Calculated properties

Within DFT (PBE), a sheet of HfSTe (-1.2% biaxial strain in its plane) is found to have a work function φ of 4.6 eV.

LiBO₂ (lithium metaborate) (I4̄2d) (-1.5% uniaxial strain along [001]) was studied in GW (G0W0@PBE), where its calculated E_g equals 10.0 eV. When unstrained LiBO2 (P21/c) is measured, the optical gap is 7.56 eV (vacuum-UV transmission cutoff).

Within PBE+U, As₂CuMnO₇ (C2) is found to have a max. atomic spin moment m_s of 4.480 Bohr magnetons.

A sheet of TiSnSSe3 (+2% uniaxial strain along a shortest lattice vector, other dimensions held) was studied in hybrid DFT (HSE06), where its calculated E_g equals 0.0 eV.

AuLi₂Sb (F4̄3m) was studied in PET-MAD-S 1.6 (machine-learned potential), where its enthalpy of formation equals -0.6 eV per atom.

Within DFT (PBEsol), CoCu₅Ni₄ (P6̄m2) (-1.5% biaxial strain in the (0001) plane) (remark: doubtful) is found to have a strain perpendicular to the (0001) plane of 0.896 %.

Within optB88-vdW, MnP-type platinum monogermanide (Pnma) is found to have a mean density of states in a window of roughly ±0.2 eV centred on E_F of 0.256 states/eV per atom.

Within PET-OMat-S (machine-learned potential), HfWZr2Si4 (Pm) is found to have an enthalpy of formation of -0.6 eV per atom.

AlB₅N₆ (Amm2) (at 1.5 GPa) was studied in GFN1-xTB (tight binding) (remark: doubtful), where its hole conductivity effective mass (directional harmonic mean) equals 1.798 m0.

Within DFT (PBE), AsIn₄PSb₂ (Pm) is found to have an atomic volume of 32 Å^3/atom.

Within hybrid DFT (HSE06), RuNiSi2 (P21) (+1% uniaxial strain along [010]) (remark: doubtful: the gap is so narrow that the bands may be crossed or inverted) is found to have a calculated E_g of 0.1 eV.

ZnCl₂ (zinc dichloride) (R3̄m) (at 1 GPa) was studied in HSE06@PBE, where its calculated E_g equals 5.7 eV.

Pb2HfSnO6 (P4/mmm) was studied in DFT (PBEsol), where its enthalpy of formation equals -2.1 eV per atom.

Bi₂GaInO₆ (P6̄m2) was studied in DFT (PBE), where its m_e* equals 0.39 m0.

ZrSiC2 (P3m1) was studied in DFT (PBE) (remark: doubtful: it includes the strain energy of another functional's geometry), where its enthalpy of formation equals -0.1 eV per atom.

Within SevenNet-0 (machine-learned potential), ordered Ge₀.₁₂₅Si₀.₈₇₅ (I4̄2m) (-0.5% biaxial strain in the (001) plane) is found to have an elastic strain energy of 0.482 meV per atom and a mean in-plane stress σ_∥ (positive = tensile) of -0.742 GPa.

Within vdW-DF2, Bi₄BrCl₃O₄ (Amm2) (-3% biaxial strain in the (001) plane) (remark: doubtful) is found to have a hole conductivity effective mass (directional harmonic mean) of 1.028 m0.

SnReSe4 (P2/m) was studied in LDA (VWN) (remark: doubtful), where its magnetic moment per atom equals 0.1 μ_B/atom.

Within PET-OMat-S (machine-learned potential), rock-salt titanium mononitride (+1% uniaxial strain along [001], other dimensions held) is found to have a frequency of the lowest Γ-point optical mode (negative values denote imaginary frequencies) of 459.5 cm-1.

Within MACE-MPA-0+D3(BJ) (machine-learned potential), CdAl2SnO6 (P-3m1) (+1.5% biaxial strain in the (0001) plane) (remark: without LO-TO splitting) is found to have a highest optical phonon frequency at Γ of 788 cm-1.

Within DFT (PBE), ScNbO4 (P-4m2) (at 10 GPa) is found to have a volumetric strain of -5.287 %.

Within GLLB-SC, ordered Sn₀.₂₅Ge₀.₇₅S (Pm) is found to have a calculated minimum direct band gap of 1.946 eV. As measured, Sn0.25Ge0.75S (Pnma) has a smallest direct gap of 1.43 eV (nanostructure, diffuse reflectance).

Nb5Ge3 (I4/mcm) was studied in DFT (PBEsol), where its atomic volume equals 16 Å^3/atom.

NbSi₈Ta₂Ti (Pmm2) was studied in revTPSS, where its mean density of states in a window of roughly ±0.4 eV centred on E_F equals 0.416 states/eV per atom.

Within PET-MAD-S 1.6 (machine-learned potential), PdRuZn₂ (Pmm2) (+1% biaxial strain in the (010) plane) is found to have an atomic volume of 14 Å^3/atom.

Within DFT (PBEsol), AgNaNb₂O₆ (R3) is found to have a theoretical density of 5.717 g cm⁻³, a mean nearest-neighbor separation of 1.996 Å, a unit cell dimension a of 5.493 Å, a c of 13.76 Å and an average Ag-site bond length (6 nearest neighbors) of 2.543 Å.

TaNbMo3 (Cm) (+2% uniaxial strain along [010], other dimensions held) was studied in DFT (PBEsol), where its calculated E_g equals 0.0 eV.

BrFNa₂ (R3̄m) was studied in DFT (PBEsol), where its atomic volume equals 19 Å^3/atom.

Li₅O₅Ta (C2/m) was studied in GW (G0W0@PBE), where its calculated minimum direct band gap equals 5.998 eV.

Within DFT (PBEsol), BaMnSb₂ (I4/mmm) (+3% biaxial strain in the (001) plane) is found to have a unit cell dimension a of 4.509 Å, a c of 23.31 Å, a theoretical density of 6.106 g cm⁻³, a mean nearest-neighbor separation of 3.034 Å, a minimum first-shell distance around Mn of 2.704 Å and a d_max from Mn to its first coordination shell of 2.704 Å. In experiments on unstrained BaMnSb2 (D023, I4/mmm), a = 4.53, c = 24.34 Å.

Within MACE-MPA-0 (machine-learned potential), Cl₃In₄P₃ (Cm) (remark: without LO-TO splitting) is found to have a highest optical phonon frequency at Γ of 445 cm-1.

In8NAs4Sb3 (P3m1) was studied in BLYP, where its calculated E_g equals 0.0 eV.